crystal & space group & case & lab value & theory & calculated energy gap [eV] \\
\hline
rhombohedral ScInSe₂ & No. 166 & - & - & an optimally tuned hybrid with spin-orbit coupling & 0.58 \\
orthorhombic Cs₂GeCl₄ & No. 62 & - & - & HSE06 hybrid DFT & 4.69 \\
Mg12C15H16Cl24 & P3 & - & - & HSE06 hybrid DFT & 2.75 \\
La3MgAlS7 & P63 & - & - & r²SCAN+rVV10 & 2.70 \\
tetragonal rutile SnO₂ & - & - & band gap = 3.5 eV (approximate) & an optimally tuned hybrid with spin-orbit coupling & 3.54 \\
trigonal ThS₂ & No. 164 & - & - & HSE06 hybrid DFT & 3.79 \\
cubic K₄Li₄Mo₃Se₇ & No. 225 & - & - & HSE06 hybrid DFT & 1.40 \\
monoclinic CaZn₂MnN₁₆H₃₂Cl₈ & No. 10 & - & - & HSE06 hybrid DFT & 5.18 \\
CaBeI4 & P21/c & - & - & HSE06 hybrid DFT & 4.62 \\
tetragonal SnSi₄ & No. 88 & - & - & HSE06 hybrid DFT & 1.09 \\
orthorhombic BaAg₃Al₂ & No. 63 & - & - & r2SCAN meta-GGA & 0.00 \\
orthorhombic Cu₂SiSe₃ & No. 44 & - & - & HSE06 hybrid DFT & 0.52 \\
rhombohedral K₂Sr₃O₄ & No. 166 & - & - & HSE06 hybrid DFT & 2.91 \\
triclinic Ba₇AgCu₈Si₁₆O₄₈ & No. 1 & - & - & HSE06 hybrid DFT & 1.65 \\
monoclinic Ca₂AuAs & No. 11 & - & - & HSE06 hybrid DFT & 0.85 \\
tetragonal Fe₂MnGa & No. 129 & - & - & r2SCAN meta-GGA & 0.00 \\
rhombohedral Si₅O(PO₄)₆ & No. 148 & - & - & HSE06 hybrid DFT & 7.89 \\
monoclinic BaSrTaNbO₇ & No. 8 & - & - & HSE06 hybrid DFT & 3.24 \\
rhombohedral La₄CuAl₃O₁₂ & No. 167 & - & - & HSE06 hybrid DFT & 2.58 \\
orthorhombic Li₂TiTeO₆ & No. 34 & - & band gap = 3.67 eV & HSE06 hybrid DFT & 4.23 \\
orthorhombic SiSe₂ & No. 33 & - & SiSe2 (phase not stated): band gap = 2.4 eV & r2SCAN meta-GGA & 2.70 \\
orthorhombic Cs₂NiSb₂ & No. 63 & - & - & r2SCAN meta-GGA & 0.68 \\
In2Al4O9 & P-3c1 & - & - & HSE06 hybrid DFT & 5.13 \\
tetragonal (NH₄)₈MnO₄(IO₄)₇ & No. 81 & start: r²SCAN & - & GW (G₀W₀@r²SCAN) & 5.48 \\